Within r2SCAN, VMoPt8 [P4/m] is found to have a mass density of 18.92 g/cm^3, a nearest-neighbor distance averaged over all atoms of 2.728 angstrom, a lattice parameter a of 6.211 angstrom, a cell length c of 3.884 angstrom and an average Pt-site bond length (12 nearest neighbors) of 2.771 angstrom.
CoAg2Sn4 [C2/m] was studied in PET-OMat-S (machine-learned potential) (remark: without LO-TO splitting), where its highest phonon wavenumber at q = 0 (without LO–TO splitting) equals 225 cm^-1.
Within BEEF-vdW, CaCrBr6 [R-3] is found to have a mean atomic volume of 30.7 A^3/atom.
Within MACE-MPA-0 (machine-learned potential), Fe2NiAl3 [P4/mmm] is found to have a formation energy per atom of -0.45 eV/atom.
SnBrI [Pnma] (+1.5% biaxial strain parallel to (001)) was studied in HSE06, where its calculated electronic band gap equals 2.99 eV.
ScHfRuIn [P4mm] was studied in r2SCANh, where its mean atomic volume equals 19.0 A^3/atom.
Nb2V3Mo2 [R-3m] was studied in r2SCAN, where its mass density equals 8.255 g/cm^3, its nearest-neighbor distance averaged over all atoms equals 2.597 angstrom, its lattice parameter a equals 4.464 angstrom, its cell length c equals 18.55 angstrom and its average Nb-site bond length (14 nearest neighbors) equals 2.892 angstrom.
Within HSE06, TiAl3-type VPt3 is found to have a net spin moment of 0.29 μ_B/atom. Measurements on it find a saturation moment per atom of 0.025 μB (4.2 K, high-field magnetization to 150 kOe).
Mo2Se3Te [R3m] was studied in r2SCAN+rVV10, where its second-order elastic constant C13 equals 13.97 GPa, its second-order elastic constant C33 equals 42.87 GPa, its second-order elastic constant C44 equals 15.38 GPa and its Hill-averaged Poisson ratio equals 0.221.
Within HSE06, VMoRh10 [Imm2] (remark: doubtful: it includes the strain energy of another functional's geometry) is found to have a formation energy per atom of -0.24 eV/atom.
2H-NbSe2 was studied in r2SCAN+D3(BJ), where its mean atomic volume equals 22.3 A^3/atom. In the lab, it shows a volume of 21.44 Å³/atom (diffraction).
Hf2RuPdAs2 [I-42d] was studied in r2SCAN (remark: doubtful: two programs disagree under PBEsol), where its calculated electronic band gap equals 0.49 eV.
Within HSE06, MgPbBi2 [P4/mmm] (remark: doubtful: it includes the strain energy of another functional's geometry) is found to have a formation energy per atom of -0.03 eV/atom.
Within r2SCAN-L, Hf4NbN4 [I4/m] (under 20 GPa pressure) is found to have an electronic DOS in a window of about ±0.2 eV centered on the Fermi energy of 0.299 states/eV per atom.
Ti3PtS8 [R-3m] (at 3 GPa) was studied in r2SCAN+D3(BJ), where its dilatation ΔV/V equals -6.138 %.
alpha′-CoFe was studied in MACE-MPA-0 (machine-learned potential) (remark: without LO-TO splitting), where its highest phonon wavenumber at q = 0 (without LO–TO splitting) equals 223 cm^-1.
C4F12O5Sb2 [C2/c] (under 3 GPa pressure) was studied in rev-vdW-DF2, where its calculated electronic band gap equals 4.10 eV.
Within LAK, half-Heusler MgCuSb [F-43m] (+3% (001) biaxial strain, out-of-plane dimension fixed) is found to have an electronic DOS in a window of about ±0.2 eV centered on the Fermi energy of 0.138 states/eV per atom, an elastic strain energy of 14.57 meV atom⁻¹ and an average in-plane stress (tensile positive) of 3.843 GPa.
spinel MgSc2S4 was studied in PBEsol, where its lattice parameter a equals 10.58 angstrom, its mass density equals 2.717 g/cm^3, its nearest-neighbor distance averaged over all atoms equals 2.474 angstrom, its minimum distance from Sc to its nearest neighbors equals 2.564 angstrom and its distance from scandium to the furthest atom in its first coordination sphere equals 2.564 angstrom. As measured, MgSc2S4 (Fd-3m) has a = 10.63 Å (spinel).
LiS [P63/mmc] (+1.5% biaxial strain in the (0001) plane) was studied in PBEsol, where its electron effective mass m* equals 0.57 m_0.
Within PBEsol, Co2NiSi2 [P3m1] is found to have a net spin moment of 0.26 μ_B/atom.
C24H15F6O8SbS8 [P-1] was studied in SevenNet-l3i5+D3(BJ) (machine-learned potential) (remark: without LO-TO splitting), where its highest phonon wavenumber at q = 0 (without LO–TO splitting) equals 3546 cm^-1.
Within r2SCAN, tetragonal Zn2TiO4 (+0.75% biaxial strain parallel to (001)) is found to have an electron effective mass m* of 1.68 m_0.
Co2Ni2AlSn [Pmc21] was studied in PET-OMat-S (machine-learned potential), where its mean atomic volume equals 12.7 A^3/atom.
Ru2TaVO8 [Imm2] (+2.4% biaxial strain in the (010) plane) was studied in r2SCAN, where its mean atomic volume equals 10.9 A^3/atom.
Within vdW-DF-cx, anti-K2NiF4-type Ca4As2O (-0.75% biaxial strain parallel to (100)) is found to have a reciprocal of the direction-averaged inverse hole effective mass of 0.354 m_0.
Within HISS+SOC, CaCo2Si2 [I4/mmm] is found to have a mean atomic volume of 14.5 A^3/atom.
AgAl3Bi2Se2 [P-4m2] was studied in PBEsol, where its mean atomic volume equals 27.9 A^3/atom.
Within r2SCAN, Cd4Mg3ZnS2Te6 [Cm] is found to have a lattice parameter a of 30.11 angstrom, a b lattice parameter of 4.431 angstrom, a cell length c of 7.690 angstrom, a mass density of 4.747 g/cm^3, a nearest-neighbor distance averaged over all atoms of 2.671 angstrom and a lattice angle β of the conventional cell of 104.8 °.
Ba6MgAu [I4/mmm] was studied in PBEsol, where its mean atomic volume equals 45.7 A^3/atom.
Within r2SCAN, Fe2Co3PtNi2 [Cmmm] is found to have a net spin moment of 1.65 μ_B/atom.
Within vdW-DF-cx, Ga2AlN2Sb [P63mc] (remark: doubtful) is found to have an electronic DOS in a window of about ±0.4 eV centered on the Fermi energy of 0.195 states/eV per atom.